Compound	Space group	Case	Functional	Remark	Result	lab value
RuTiTe	#216	antimony substitutional on tellurium, 1 of 8 replaced	optB88-vdW	doubtful	net magnetic moment of the simulation cell (spin only) 0.351 μ_B; largest atomic spin magnetic moment 0.070 μ_B	-
MoSnS4	#8	nanosheet, thickness 1 layer	DFT (LDA)	-	E_vac − EF 6.05 eV	-
tantalum nitride	-	(11-20) slab, around 10 Å in thickness	DFT (LDA)	-	average DOS within approximately ±0.2 eV of the Fermi level 0.448 states/eV per atom	-
Mg3P2	P-3m1	(10-11) surface, 12.5 Å film	DFT-HSE06	-	E_vac − E_CBM 3.89 eV	-
WTaGe2Si2	#12	-	DFT-PBEsol	doubtful: it includes the strain energy of another functional's geometry	ΔHf -0.28 eV/atom	-
Sn2CuCo	#164	(11-20)-oriented surface, 4.0 Å thick film	DFT-PBEsol	-	average DOS within approximately ±0.2 eV of the Fermi level 0.885 states/eV per atom; spin polarization ratio near the Fermi energy -46.86 %; largest atomic spin magnetic moment 0.521 μ_B	-
AlCoLi2O4	#12	-	DFT-PBE	-	volume 8.3 Å³ per atom	-
PtSTe	#164	bismuth substitutional on tellurium, 1 of 8 replaced	RPBE	-	average DOS within approximately ±0.4 eV of the Fermi level 0.433 states/eV per atom	-
β-sodium disulfide	-	(11-20)-oriented surface, 11.1 Å thick film	PET-MAD-S 1.6+D3(BJ) (machine-learned potential)	-	surface energy σ 0.63 J m⁻²	-
Sr4BaO5	#71	(010)-oriented surface, 7.8 Å thick film	DFT-PBEsol	-	mean nearest-neighbour (NN) spacing 2.529 angstrom; distance between the top and bottom atomic planes of the slab 5.370 angstrom; minimum atomic pair distance r_min 2.480 angstrom	-
hafnium disulfide	#194	nanosheet, 4 layers thick	PBE+D3(BJ)	-	E_vac − E_CBM 5.99 eV	-
SnGe	#166	(0001)-oriented surface, hydrogen-terminated film, 14.1 Å thick	DFT (LDA)	doubtful	average DOS within approximately ±0.2 eV of the Fermi level 0.025 states/eV per atom	-
Re2C	#194	(10-10)-oriented surface, 7.4 Å thick film	PET-MAD-S 1.6 (machine-learned potential)	-	surface energy σ 3.70 J m⁻²	-
BeZrSi	#194	(11-20)-oriented surface, 9.3 Å thick film	revTPSS	-	E_vac − EF 4.39 eV	-
Sn4S5Te3	#6	-	PET-OMAD-S (machine-learned potential)	doubtful: it includes the strain energy of another functional's geometry	ΔHf -0.27 eV/atom	-
TaVC2	#166	tungsten substitutional on tantalum, 1 of 7 replaced	DFT-r2SCAN	doubtful: it includes the strain energy of another functional's geometry	substitution energy 1.70 eV	-
V6IrCo	Pm-3	Fe substituting for Co, 1 in 4	DFT-PBEsol	-	average DOS within approximately ±0.4 eV of the Fermi level 0.879 states/eV per atom	-
GeSb2Se4	-	neutral vacancy on the selenium sublattice (site 3 of 4) in a sheet, 28 atoms per supercell, pure elements as reference	SevenNet-0 (machine-learned potential)	doubtful: it includes the strain energy of another functional's geometry	formation enthalpy 0.93 eV	-
Si2GeSn	#160	(11-20)-oriented surface, hydrogen-terminated film, 8.1 Å thick	DFT-PBEsol	-	ionization energy 4.56 eV	-
GaAl2InAs3Sb	#8	(010)-oriented surface, 10.4 Å thick film	PBE0@PBE	-	E_vac − E_CBM 3.68 eV	-
Mo3NbAs4	#6	phosphorus substitutional on arsenic (site 1 of 4), 1 in every 16, with -1% equibiaxial strain parallel to (001) in the ordered crystal's frame	DFT-PBE	-	average DOS within approximately ±0.4 eV of the Fermi level 0.561 states/eV per atom	-
NaCl-type scandium antimonide	-	-	DFT-PBE	-	volume 25.4 Å³ per atom	volume = 24.87 Å³/atom (diffraction)
Ge3Si	R-3m	-	PBE0@PBE	-	computed largest spacing between adjacent energy levels near the Fermi level 1.548 eV; computed occupied-unoccupied gap 1.548 eV	-
AlGaScLuO6	#146	-	DFT-PBE	-	density 6.324 g/cm^3; mean nearest-neighbour (NN) spacing 1.967 angstrom; average bond length from Sc to its 6 closest atoms 2.137 angstrom	-
Hg2SSe	P3m1	(11-20) surface, 6.4 Å film	DFT-PBEsol	-	ionization energy 5.66 eV	-
CsI3	Pnma	(001) surface, 15.7 Å film	PBE+D3(BJ)	-	E_vac − E_CBM 4.13 eV	-
nickel chromate	#12	nanosheet, 2 layers thick	PBE+D3(BJ)	-	cleaving energy 0.34 J m⁻²	-
BaZrO3	Cmmm	under +1.2% of biaxial strain in the (110) plane	WC	-	computed largest spacing between adjacent energy levels near the Fermi level 2.767 eV; computed occupied-unoccupied gap 2.767 eV	unstrained BaZrO3 (Pm-3m): band gap = 5.02 eV (powder, diffuse reflectance)
α-quartz SiO2	P3121	-	PW91	doubtful: it includes the strain energy of another functional's geometry	ΔHf -2.87 eV/atom	formation enthalpy = -910.94 kJ/mol, or -3.1471 eV/atom (alpha, 298 K)
Cd2ZnMg3S3Se3	#157	-	r2SCAN+D3(BJ)-ATM	-	computed bandgap 2.22 eV	-
NiPtGe2	#11	(010)-oriented surface, 3.6 Å thick film	SevenNet-0 (machine-learned potential)	-	surface energy σ 0.87 J m⁻²	-
NbTaK2O6	#225	neutral native oxygen interstitial, 30-site supercell	DFT-PBE	-	net magnetic moment of the simulation cell (spin only) 2 μ_B; largest atomic spin magnetic moment 1.158 μ_B	-